Ca122 [I4/mmm, tetragonal]; r2SCAN; largest site-resolved magnetic moment 2.80 μ_B; J_s 0.00 T; unsigned degree of spin polarisation at E_F 0.0 %; ferromagnetic stabilization energy relative to the lowest competing magnetic order -141 meV per magnetic atom; vs experiment: ordered moment = 0.8 μB (for Fe)
SrAlSi (strontium aluminum silicide) [P-6m2, hexagonal]; r²SCAN, for the best-conducting or the mean polarisation; photon energy at which the interband ε_2 reaches 1 for the best-conducting or the mean polarization 0.80 eV
zircon-type holmium orthovanadate; r2SCAN (remark: without LO-TO splitting); highest-frequency Γ mode without LO–TO splitting 921 cm^-1; vs experiment: highest zone-centre phonon = 891 cm⁻¹ (Raman)
CsInBr2Cl [I4/mmm]; r²SCAN+rVV10 with independent particles and HSE06's gap; ion-clamped dielectric constant within the independent-particle approximation (IPA) 4.63; polarization anisotropy of the absorption onset 0.00 eV; linear absorption coefficient at a wavelength of 589 nm 0.00 per μm